DFT results

Task: estimate the DFT (PBEsol) result for In3 N2 P1 (I-4m2) (remark: without LO-TO splitting).
Answer: highest phonon wavenumber at q = 0 (without LO–TO splitting) 492 cm⁻¹

Q: What does DFT (PBEsol) give for PdZn2 (P-3m1)?
A: The volume per atom is 14 Å^3/atom.

Q: What does SevenNet-0 (machine-learned potential) give for CaCuO2 (P4/mmm) (+2% uniaxial strain along [100], other dimensions held)?
A: The elastic strain energy is 3.767 meV/atom and the uniaxial stress (+ tensile, − compressive) is 4.887 GPa.

Q: What does hybrid DFT (HSE06) give for Fe5 W3 (R32)?
A: The isotropic aggregate V_S is 2.374 km/s and the Θ_D (elastic) is 330.8 K.

Task: estimate the MN15-L result for ordered In0.5Al0.5N (R-3m) (+3.6% equibiaxial strain in (0001), other strain components zero).
Answer: calculated smallest direct gap 2.038 eV
Measurements on In0.5Al0.5N (alloy, wurtzite, P63mc) find an optical gap of 2.56 eV (film, sputtered on sapphire, degenerate n-type 10^20-10^21 cm-3, Burstein-Moss shifted).

Task: estimate the DFT (PBEsol) result for Mo1 N3 Ti1 Zr1 (P312).
Answer: formation energy -1.3 eV per atom

Q: What does PBEsol+SOC give for Cs1 Nd1 S2 (P63/mmc) (+3% equibiaxial strain in (0001))?
A: The net magnetization is 0.7 Bohr magnetons per atom.

Q: What does DFT (r2SCAN) give for ordered Ba0.8Ca0.2Te (I4/mmm) (+0.8% equibiaxial strain in (110))?
A: The lowest zone-centre optic mode frequency (negative when imaginary) is 27.02 cm⁻¹.

Task: estimate the DFT (PBEsol) result for C1 Ga1 Hf2 (R-3m) (under uniaxial strain of -1.5% in the [11-20] direction) (remark: without LO-TO splitting).
Answer: highest phonon wavenumber at q = 0 (without LO–TO splitting) 622 cm⁻¹

Q: What does DFT (r2SCAN) give for CsRbSF6 (P3m1)?
A: The ρ is 3.901 g/cc, the ⟨d_NN⟩ is 2.101 angstrom, the cell length a is 6.247 angstrom, the length of lattice vector c is 4.591 angstrom and the mean bond length between the S site and its 6 nearest neighbours is 1.863 angstrom.

Task: estimate the DFT (r2SCAN) result for Cr1 Ti2 (Cmcm) (-1% equibiaxial strain in (001)).
Answer: volume per atom 15 Å^3/atom

Q: What does MACE-MPA-0+D3(BJ) (machine-learned potential) give for Ca1 Cd1 O8 Sn3 (Cm)?
A: The compression modulus is 116 GPa.

Task: estimate the optB88-vdW result for Fe1 Mn1 Pt1 (Imm2) (in the MnFeNi lattice) (remark: doubtful: the run may have ended in a false, metastable or unconverged electronic or spin state).
Answer: net magnetization 0.0 Bohr magnetons per atom

Task: estimate the AM05 result for Ca1 H4 Pd1 (Immm).
Answer: volume per atom 10 Å^3/atom

Q: What does DFT-LDA give for wurtzite GaSb (P63mc)?
A: The volume per atom is 28 Å^3/atom.

Q: What does DFT (PBEsol) give for Hg4Se3S (Amm2) (at 2 GPa) (remark: without LO-TO splitting)?
A: The highest phonon wavenumber at q = 0 (without LO–TO splitting) is 259 cm⁻¹.

Task: estimate the PET-OMat-S (machine-learned potential) result for Al1 Ni2 Ru3 (P3m1).
Answer: volume per atom 13 Å^3/atom

Q: What does DFT (PBEsol) give for Cu2 Ge1 S1 Te3 Zn1 (Cm) (under uniaxial strain of +3.6% in the [010] direction)?
A: The volume per atom is 25 Å^3/atom.

Task: estimate the r2SCAN+D3(BJ) result for F5 N2 Sb1 (Immm).
Answer: m_e* 1.28 m₀

Task: estimate the DFT-LDA result for AlB2-type VB2 (P6/mmm) (+4.5% shear strain between [0001] and [1-100]) (remark: without LO-TO splitting).
Answer: highest phonon wavenumber at q = 0 (without LO–TO splitting) 958 cm⁻¹

Task: estimate the EV93 result for Ba3SrTa2O9 (P-3m1) (-1% biaxial strain in the (0001) plane).
Answer: mean electronic dielectric constant ε_∞ 4.224, long-wavelength index of refraction (isotropic average) 2.055 and extraordinary minus ordinary refractive index -0.068

Task: estimate the DFT-LDA result for Al1 Pt5 Sn1 (P4/mmm).
Answer: volume per atom 16 Å^3/atom

Task: estimate the MACE-MPA-0 (machine-learned potential) result for Ag3 O1 (P-31m).
Answer: volume per atom 16 Å^3/atom
When Ag3 O1 (P-31m) is measured, the volume is 15.16 Å³/atom (diffraction).

Task: estimate the HISS result for B1 Ga3 N3 P1 (P3m1).
Answer: calculated energy band gap 2.1 eV